Computed values

Calculations on YAG (YAG) (Ia$\bar{3}$d, cubic) with r²SCAN yield a volume per atom of 11 Å³ per atom. In the lab, it shows a volume of 10.83 Å³/atom (diffraction).

With r²SCAN, we obtain for GaP$_2$Sc (R3m, rhombohedral) a net spin moment of 0.0 μB per atom.

With an independent-particle absorption spectrum (r2SCAN+rVV10, shifted to HSE06's gap), we obtain for HfK$_4$Te$_4$ (Pnma, orthorhombic) a birefringence at a wavelength of 589 nm of 0.021, a refractive index at 589 nm of 2.26 and a computed blueshift of the optical absorption onset from the electronic band gap of 0.05 eV.

With r²SCAN, we obtain for ZnAuVO4 (I-4) a formation enthalpy of -1.6 eV/atom.

With r2SCAN+rVV10, we obtain for CNSeTl (Pbcm, orthorhombic) a volume per atom of 22 Å³ per atom.

With r²SCAN, we obtain for BeNaP (P4/nmm, tetragonal) a static ε$_r$ of 12.

Calculations on Pd4PtInP (P4/mmm) with r²SCAN yield a computed VBM–CBM gap of 0.0 eV.

Calculations on CaIr$_2$Si$_2$ (I4/mmm, tetragonal) with r2SCAN+rVV10 yield a density ρ of 9.66 g/cm³, an energy relative to the most stable decomposition products of -118 meV per atom, an atomization energy per atom of 6.41 eV/atom and a DOS(E$_F$) of 0.26 per eV per atom.

With r²SCAN, we obtain for Y2Tc3Ru (P63/mmc) a net spin moment of 0.0 μB per atom.

Calculations on SmZrF7 (P21/c) with r²SCAN yield a static ε$_r$ of 8.

Calculations on KAuTe (P63/mmc) with HSE06+D3 yield a net spin moment of 0.0 μB per atom.

Calculations on bismuth sulfoiodide (BiSI) (Pnma, orthorhombic) with a calculation of effective masses (r2SCAN on HSE06+D3's structure, without spin-orbit coupling) yield a hole effective mass in the lightest direction of 0.65 m₀, a hole effective mass in the heaviest direction of 1.59 m₀, a separation ΔE between the top valence band and the next lower band at the hole band edge of 0.06 eV, a minimum CB to CB+1 separation ΔE$_{min}$ around the CBM of 0.00 eV, a minimum splitting between the top two valence bands near the VBM of 0.00 eV and an average effective mass of the heavier carrier (r2SCAN) of 0.93 m₀.

Calculations on CaCdO$_2$ (P4/mmm, tetragonal) with r²SCAN yield a density ρ of 5.74 g/cm³, an energy relative to the most stable decomposition products of 2 meV per atom and an atomization energy per atom of 4.46 eV/atom.

With Boltzmann equation in PET-MAD, on a structure that the potential relaxed and DFT didn't, we obtain for Co$_2$Sn$_3$Te$_3$ (R$\bar{3}$, rhombohedral) (temperature: 300) a MLIP-BTE fraction of phonon thermal conductivity arising from intermode tunneling at room temperature of 2 %, a relative weight of the four-phonon channel in the scattering of phonons that carry heat, from MLIP-based Boltzmann transport at room temperature of 4 % and a phonon mean free path at which the normalized cumulative κ$_L$ reaches 0.5 (BTE with an MLFF, T = 300 K) of 94.0 nm.

With GGA-PBEsol, we obtain for AsSeSn$_2$ (P4/mmm, tetragonal) a net spin moment of 0.0 μB per atom.

Calculations on Sn2NbS2 (R3m) (wavelength: 633, thickness: 10) with r²SCAN yield a minimum ħω_p over polarizations of 2.81 eV, an ω$_p$,mid/ω$_p$,max (principal values) of 1, a width of the transparency window above the lowest plasmon of 0.00 eV, a reflectance at 633 nm of 60 %, a plasmonic figure of merit −ε′/ε″ at 633 nm of 0.38 and a lightness L* of 81.